| compound | symmetry | system | theory | remark | theoretical energy band gap [eV] | measured |
|---|---|---|---|---|---|---|
| hcp tin(0001) surface | No. 194 | slab thickness = 16.0 Å | HSE06 | - | 0.00 | bulk Sn (α, Fd-3m): band gap = 0.0 eV (300 K) |
| O4 Sn1 Zr1 | No. 119 | - | HSE12 | - | 5.52 | - |
| Cu1 Pt2 Y1(100) surface | No. 139 | slab thickness = 4.1 Å | HSE03 | - | 0.00 | - |
| potassium cyanamide (K₂CN₂) | No. 12 | (100) slab, slab thickness = 5.4 Å | HSE06 | - | 2.70 | - |
| Mo2 S7 Se3 W3 | No. 8 | ultrathin sheet, 1 layer thick | HSE06+D3(BJ) | - | 2.14 | - |
| Cd1 Hg2 S3(100) surface | No. 36 | slab thickness = 12.4 Å | HSE06 | - | 1.95 | - |
| Al3 As4 Ga2 P1(11-20) surface | No. 160 | slab thickness = 6.0 Å | HSE06 | - | 0.95 | - |
| ruthenium(III) iodide (RuI₃) | No. 162 | ultrathin sheet, 2-layer slab | HSE06+D3(BJ) | doubtful | 0.90 | - |
| Ca1 P1 Pt1(11-20) surface | No. 194 | slab thickness = 4.0 Å | rev-vdW-DF2 | - | 0.00 | - |
| C4 Ge1 Pb1 Si14 | No. 1 | - | HSE06 | doubtful | 0.34 | - |
| Hf2Zr2TiSe10 | Cm | sheet, 1 layer | rVV10 | - | 0.20 | - |
| strontium arsenide (Sr₃As₂) | No. 164 | (0001) slab, slab thickness = 13.5 Å | HSE06 | - | 1.63 | - |
| Au3 Co1 Cu2 Sn6(100) surface | No. 12 | slab thickness = 6.5 Å | HSE06 | - | 0.00 | - |
| strontium telluride (SrTe) | No. 194 | - | OFR2 | - | 2.02 | SrTe (Fm-3m): smallest direct gap = 3.6 eV (optical spectroscopy) |
| Ga1 Mg3 | - | film with its surfaces parallel to the (111) planes, thickness ≈ 12 Å, Al substituted for the outermost Ga | PBEsol | - | 0.00 | - |
| Bi1 Se6 Sn5(010) surface | No. 12 | slab thickness = 12.4 Å | r2SCAN | - | 0.00 | - |
| phosphorus (P) | No. 164 | ultrathin sheet, 3-layer slab | HSE06+D3(BJ) | - | 1.38 | P (black phosphorus, 3 layers, Cmce): optical gap = 0.84 eV (few layers, 3 layers, 300 K, photoluminescence) |
| Ir1 Mn5 | No. 189 | - | HSE06 | - | 0.00 | - |
| Br6 Cs1 Pb1 Tl1(11-20) surface | No. 149 | slab thickness = 7.5 Å | r2SCAN | - | 2.19 | - |
| Ag3 In1 | No. 194 | - | PBEsol | - | 0.00 | - |
| In1 Ni2 Sc2 | No. 127 | - | r2SCAN | - | 0.00 | - |
| Ag6BiSbS4Se4 | P1 | - | HSE06 | - | 0.15 | - |
| CaMgHg2Al2 | C2/m | - | r2SCAN | - | 0.00 | - |
| Hf1 N1 Zr2(11-20) surface | No. 166 | slab thickness = 9.6 Å | HLE17 | - | 0.00 | - |